Calculated properties

compound; space group; system; functional; remark; result; measured
BiP; Pnma; at 0.5 GPa; HSE06 hybrid DFT; -; theoretical bandgap energy 0.00 eV; -
tetragonal manganese cobalt zinc carbide Mn2CoZnC; P4/mmm, #123; -; SCAN; -; theoretical bandgap energy 0.00 eV; -
orthorhombic ordered Mo0.75W0.25Te2; Imm2, #44; uniaxial strain ε = -2.4% along [100]; r2SCAN+rVV10; -; theoretical bandgap energy 0.87 eV; -
tetragonal intermetallic Ru2CoAl3; P4/mmm, #123; -; DFT (PBEsol); -; density of electronic states g(E) within roughly 0.2 eV on either side of the Fermi level 0.676 states/eV per atom; -
tetragonal intermetallic CoNi5Cu4; P4/mmm, #123; uniaxial strain ε = -2.4% along [100]; PBEsol+DMFT; -; theoretical bandgap energy 0.00 eV; -
orthorhombic intermetallic V5Tl; Cmmm, #65; -; DFT-LDA; -; volume per atom 14.0 A^3/atom; -
Mn2Co3Ga; Cmmm; -; optPBE-vdW; -; "density of electronic states g(E) within roughly 0.2 eV on either side of the Fermi level 0.479 states/eV per atom; spin polarization P close to the Fermi level 79.23 %; maximum spin magnetic moment on a single atom 2.680 Bohr magnetons"; -
PbCuSbTe3; P21/m; -; HSE06 hybrid DFT; -; volume per atom 30.3 A^3/atom; -
orthorhombic intermetallic Fe2PtNi5; Cmmm, #65; under biaxial strain of +1.5% in the (001) plane; EAM (force field); -; volume per atom 11.3 A^3/atom; -
monoclinic molybdenum vanadium platinum telluride MoVPt2Te8; P2, #3; -; r2SCAN+rVV10; doubtful; "calculated density 8.165 g/cm3; avg. NN distance rNN 2.666 Å; lattice constant a 6.295 Å; unit-cell parameter b 7.463 Å; c-axis length 6.745 Å; lattice parameter β (conventional cell) 90.75 degrees"; -
tetragonal potassium sodium lanthanum fluoride K2NaLaF6; I4/m, #87; -; MS1; -; volume per atom 18.1 A^3/atom; -
triclinic C12H12Br2Cl2CuN2; P-1, #2; -; r2SCAN+D4; -; maximum spin magnetic moment on a single atom 0.547 Bohr magnetons; -
tetragonal holmium polonide (HoPo); I4/mmm, #139; -; DFT (PBEsol); doubtful; volume per atom 32.1 A^3/atom; HoPo (Fm-3m): volume = 29.79 Å³/atom (diffraction)
MnFe4Al3; P4/mmm; +2% uniaxial strain along [001], other dimensions held; HISS; doubtful: the cell isn't fully relaxed; total magnetic moment per atom 1.73 Bohr magnetons per atom; -
Ti2SiC MAX phase; -; -; r2SCAN meta-GGA; -; volume per atom 12.9 A^3/atom; -
Cs2LiLuI6; I4/mmm; -; revTPSS; -; theoretical bandgap energy 3.42 eV; -
trigonal ordered Cd0.75Hg0.25Se0.25Te0.75; P3m1, #156; -; r2SCAN meta-GGA; -; "elastic tensor component C13 28.76 GPa; elastic tensor component C33 72.80 GPa; elastic tensor component C44 11.69 GPa; Poisson's ratio from the Hill-averaged bulk and shear moduli 0.353; longitudinal sound velocity vl (polycrystalline) 3.146 km s⁻¹; transverse wave speed cT in a polycrystalline solid 1.501 km s⁻¹"; -
trigonal intermetallic Sr3Mg2Ag2Bi4; P-3m1, #164; under biaxial strain of +2.4% in the (0001) plane; r2SCAN meta-GGA; -; volume per atom 32.2 A^3/atom; -
tetragonal intermetallic TaZnTl2; P4/mmm, #123; -; MACE-MPA-0 (machine-learned potential); -; lowest zone-centre optic mode frequency (negative when imaginary) 45.97 1/cm; -
orthorhombic AlWTiHf2N5; Imm2, #44; -; DFT (PBEsol); -; volume per atom 10.1 A^3/atom; -
MgSbF5; Immm; -; DFT (PBEsol); -; "calculated density 3.870 g/cm3; lattice constant a 3.824 Å; unit-cell parameter b 6.613 Å; c-axis length 8.181 Å; ⟨d⟩ from the Sb site to its 4 NNs 2.196 Å"; -
hexagonal elemental nitrogen (N); P6_3/mmc, #194; under an applied pressure of 1.5 GPa; HSE06+D3; -; relative volume variation -18.29 %; -
monoclinic intermetallic Ti5Rh; C2/m, #12; -; r2SCAN meta-GGA; -; density of electronic states g(E) within roughly 0.2 eV on either side of the Fermi level 1.333 states/eV per atom; -
monoclinic V2MoSeTe5; Cm, #8; -; r2SCAN+rVV10; -; "density of electronic states g(E) within roughly 0.2 eV on either side of the Fermi level 0.363 states/eV per atom; spin polarization P close to the Fermi level -71.41 %; maximum spin magnetic moment on a single atom 1.211 Bohr magnetons"; -